Calculated properties

Calculations on PtCu2 [Fm-3m, no. 225] with SCAN yield a volume of 15 Å³/atom. In experiments on unstrained In2O3 (R-3c), the volume is 12.61 Å³/atom (diffraction). With CHGNet 0.3.0 (machine-learned potential), we obtain for corundum-type In2O3 [R-3c, no. 167] ((0001)-plane biaxial strain: +3%) a volume of 14 Å³/atom. With DFT-PBE, we obtain for LaLuO3 [P3m1, no. 156] ((0001)-plane biaxial strain: +1.5%) a strain normal to the (0001) plane of -1.863 %. Calculations on InGa2Sb2As [P3m1] (at 6 GPa) with r2SCAN+D3(BJ) yield a calculated smallest direct gap of 0.680 eV. With DFT-PBEsol, we obtain for PtTe [Fm-3m, no. 225] a density of states within about 0.2 eV of the Fermi level of 0.527 states/eV per atom, a mean Fermi velocity of 11.33 10⁵ m/s and an energy relative to the R-3m structure of 158.0 meV/atom. With DFT-PBE, we obtain for Cd2ZnS2Se [P3m1] (+1.2% uniaxial strain along [11-20]) an energy relative to the unstrained cell of 0.520 meV/atom and a uniaxial stress, positive in tension of 0.652 GPa. Calculations on Ge2HfSiN4O2 [P1, no. 1] (uniaxial strain ∥ [010]: +1%) with DFT-PBEsol yield a hole mass (harmonic mean over directions) of 3.197 m_e. With DFT-PBE, we obtain for Sc2InAlN4 [Cm, no. 8] (pressure: 10 GPa) a mean electron mass of 0.53 m_e. Calculations on MgCdHg3ZnTe6 [P1, no. 1] (uniaxial strain ∥ [010]: +3.6%) with HSE06@PBE yield a calculated smallest direct gap of 0.772 eV. In experiments on CuAl0.5Ga0.5O2 (alloy, R-3m), the band gap is 2.84 eV (optical absorption). Calculations on Cu2AlGaO4 [P-3m1, no. 164] with PBE0 yield a calculated band gap of 3.7 eV. With DFT-PBE, we obtain for Fe3CoPt4Mn4 [Pmm2] a density of 12.15 g/cm³, a mean distance to the nearest neighbour of 2.662 Å, a lattice constant a of 3.826 Å, a lattice constant b of 3.830 Å, a lattice constant c of 11.44 Å and a mean distance from the Mn site to its 12 nearest neighbours of 2.707 Å. With DFT-PBEsol, we obtain for ZnCdAl [P4mm] (-2% uniaxial strain along [110]) a mean transverse strain of 0.488 %.